First-principles data

Compound & Space group & Case & Method & Atomic volume [Å³ per atom] & measured \\
\hline
Sn3Si & P3m1 & - & GFN1-xTB (tight binding) & 30.8 & - \\
InGaAl2O6 & R3 & -1% biaxial strain in the (0001) plane & DFT (PBE) & 10.0 & - \\
cubic CsPbF3 & Pm-3m & - & WC & 22.5 & volume 22.12 Å³/atom (diffraction) \\
trigonal In2GaP2Bi & P3m1 & - & SevenNet-l3i5 (machine-learned potential) & 28.4 & - \\
CaZn2Sb2 & P-3m1 & - & DFT-LDA & 23.9 & volume 25.50 Å³/atom (diffraction) \\
hcp Ni & P63/mmc & - & r2SCAN meta-GGA & 10.5 & Ni (Fm-3m): volume 10.94 Å³/atom (diffraction) \\
trigonal cadmium copper oxide CdCuO2 & P3m1 & - & DFT (PBE) & 14.4 & - \\
orthorhombic indium gallium aluminum antimonide InGa2AlSb4 & Pmm2 & at 6 GPa & DFT (PBEsol) & 27.4 & - \\
rhombohedral MgY4ScOs2 intermetallic & R-3m & at 4.5 GPa & DFT (PBE) & 21.4 & - \\
trigonal titanium zirconium niobium nitride Ti3ZrNb2N6 & P3m1 & at 8 GPa & DFT (PBE) & 10.2 & - \\
trigonal Sn3S5Se & P3m1 & -1.5% biaxial strain in the (0001) plane & DFT-LDA & 21.7 & - \\
monoclinic SnGe2Si3N8 & Pm & +2.4% biaxial strain in the (001) plane & MACE-MPA-0 (machine-learned potential) & 12.5 & - \\
trigonal gadolinium ytterbium aluminum oxide GdYbAl2O6 & P-3m1 & - & MACE-MPA-0 (machine-learned potential) & 12.2 & - \\
tetragonal calcium gallium zirconium oxide CaGa2ZrO6 & I-42m & at 5 GPa & DFT (PBEsol) & 10.4 & - \\
cubic manganese cobalt nickel oxide MnCoNi4O8 & F-43m & - & PBE+U & 10.4 & - \\
monoclinic chromium iron boride CrFeB8 & P2/m & +1.2% biaxial strain in the (001) plane & DFT (PBEsol) & 7.3 & - \\
monoclinic mercury zinc gallium antimonide HgZnGaSb2 & P2/m & at 8 GPa & DFT (PBE) & 22.8 & - \\
Ti4NbN5 & R-3m & -1.5% uniaxial strain along [0001] & SevenNet-0 (machine-learned potential) & 9.9 & - \\
monoclinic scandium aluminum nitride Sc2AlN3 & C2/m & - & SevenNet-0 (machine-learned potential) & 10.6 & - \\
rhombohedral ordered Si0.5Sn0.5 & R3m & -1% biaxial strain in the (0001) plane & DFT (PBEsol) & 26.5 & - \\
spinel Mn2ZnO4 & - & - & DFT (PBEsol) & 10.7 & volume 10.80 Å³/atom (diffraction) \\
paraelectric NbLiO3 & R-3c & at 4 GPa & SevenNet-0+D3(BJ) (machine-learned potential) & 10.6 & NbLiO3 (R-3c) at ambient pressure: volume 10.29 Å³/atom (diffraction) \\
cubic lithium iodide LiI & Fm-3m & -2% biaxial strain in the (001) plane & MACE-MPA-0+D3(BJ) (machine-learned potential) & 24.9 & unstrained LiI (Fm-3m): volume 27.00 Å³/atom (diffraction) \\
monoclinic yttrium aluminum oxide Y3AlO6 & Cm & at 4 GPa & DFT (PBE) & 13.8 & - \\